* Ir2Al2Ge [P-3m1]: HSE06 hybrid DFT volume 15.5 Å³/atom
* tetragonal HfTi₃Mo₂Pt₂ [I4mm], +1.2% biaxial strain parallel to (110): vdW-DF2 volume 17.8 Å³/atom
* rhombohedral Hf₂V₃Co [R3̄m]: HSE06 hybrid DFT volume 15.4 Å³/atom
* orthorhombic HfNb₂WN₄ [Pmm2]: DFT (PBEsol) volume 10.5 Å³/atom
* tetragonal Ni₂B [I4/mcm], at 8 GPa: r²SCAN+SOC volume 8.3 Å³/atom; vs measured: Ni2B (I4/mcm) at ambient pressure: volume 8.82 Å³/atom (diffraction)
* Y4Te3Se3S [C2]: r2SCAN meta-GGA volume 29.6 Å³/atom
* monoclinic CsTlLi₂Sn₂S₄ [Cm]: DFT (PBEsol) volume 26.0 Å³/atom
* Cu2GaS3 [Cm]: DFT (PBEsol) volume 17.8 Å³/atom
* D022 TaNi3 [I4/mmm], -2.4% biaxial strain in the (001) plane: DFT (PBEsol) volume 11.6 Å³/atom; vs measured: unstrained TaNi3 (I4/mmm): volume 12.26 Å³/atom (diffraction)
* orthorhombic La₂Co₄Sb₃As [Amm2]: HSE06 hybrid DFT (remark: doubtful: it relaxed to a cell whose proportions differ from the given one's by over 8%) volume 21.4 Å³/atom
* monoclinic HgPb₂I₂Cl₂ [Cm]: DFT (PBEsol) volume 37.0 Å³/atom
* orthorhombic ZrGe₂ [Fddd]: HSE06 hybrid DFT volume 17.9 Å³/atom; vs measured: ZrGe2 (Cmcm): volume 17.78 Å³/atom (diffraction)
* LiI [P63/mmc]: HSEsol+SOC volume 30.7 Å³/atom; vs measured: LiI (Fm-3m): volume 27.00 Å³/atom (diffraction)
* tetragonal CsRbTe [P4/nmm], -3% biaxial strain parallel to (001): PBEsol+D3(BJ)-ATM volume 48.5 Å³/atom
* tetragonal Sc₂MoGa₅ [I4mm]: r2SCAN meta-GGA volume 16.6 Å³/atom
* Pd2GeSi [P4mm]: DFT-LDA volume 14.5 Å³/atom
* monoclinic AuAlS₂ [C2/c]: r2SCAN meta-GGA volume 19.0 Å³/atom
* tetragonal LaPdGeN [P4/nmm]: r²SCAN+D3(BJ)-ATM volume 17.4 Å³/atom
* Ir2Au [Fd-3m]: PET-OMat-S (machine-learned potential) volume 16.7 Å³/atom
* trigonal Ta₂W₂S₇Se [P3m1]: r²SCAN+D3(BJ) volume 19.0 Å³/atom
* monoclinic ScGaAl₂N₄ [Pm], -1% biaxial strain parallel to (100): DFT (PBEsol) volume 11.4 Å³/atom
* trigonal ZrSSe [P3m1], at 1.5 GPa: PET-OMat-S+D3(BJ) (machine-learned potential) volume 22.3 Å³/atom
* orthorhombic LuPdP [Amm2]: DFT (PBEsol) volume 17.5 Å³/atom
* tetragonal MoIr [P4/mmm]: DFT (PBEsol) volume 14.5 Å³/atom; vs measured: MoIr (Pmma): volume 14.64 Å³/atom (diffraction)